DFT results

Crystal; Space group; Case; Functional; Remark; Result; observed
Ag₂MgScF₇; Imm2; -; G0W0 with the Bethe-Salpeter equation (from r2SCAN); -; "computed optical gap by G0W0 and the Bethe-Salpeter equation 3.78 eV; energy of the lowest direct exciton by G0W0 and the Bethe-Salpeter equation 3.88 eV; computed binding energy of the exciton that the optical gap counts 1.87 eV"; -
ZrNCl; R-3m; -; diffusion Monte Carlo on cohesion (with LDA's fixed nodes, against r2SCAN+rVV10); -; correction by diffusion Monte Carlo to the cohesive energy -0.02 eV per atom; -
SrAg₈Ga₄; I4/mmm; -; r2SCAN; -; volume 18 Å³/atom; -
Cu₂MgSiSe₂S₂; C2; -; r2SCAN+rVV10; -; "density 4.18 g/cm³; energy above competing phases 27 meV/atom; cohesive energy 4.03 eV/atom"; -
Rb₂AsCl₅(110) slab; P2₁/c; -; r2SCAN+rVV10; perhaps lowered by a distortion; surface energy 0.2 J/m2; -
cubic perovskite KPaO₃; -; -; TASK; -; computed excess of the least direct gap over the band gap in TASK 0.18 eV; -
InSiS₃; P3̄1m; -; HSE06; -; computed band gap 2.2 eV; -
Zr2NiAl3; R-3m; (01-15) surface, no spin; PBEsol; -; work function 4.0 eV; -
FeNiSi; Pnma; -; r2SCAN; -; "shear modulus 85 GPa; Young's modulus 219 GPa"; -
cubic potassium zinc fluoride; -; -; AFQMC on the volume (with the RPA's size correction); -; "bulk modulus by AFQMC 75.7 GPa; volume by AFQMC 13.31 Å³ per atom; correction by AFQMC to the volume 0.5 %"; bulk modulus = 77.6 GPa (from measured elastic constants), volume = 13.29 Å³/atom (diffraction)
Ga₃AlN₄; Pm; -; r2SCAN; -; magnetic moment 0.0 μB/atom; -
Mn₃GeO₆; R3; -; r2SCAN+U; -; "density 5.33 g/cm³; energy above competing phases 25 meV/atom"; -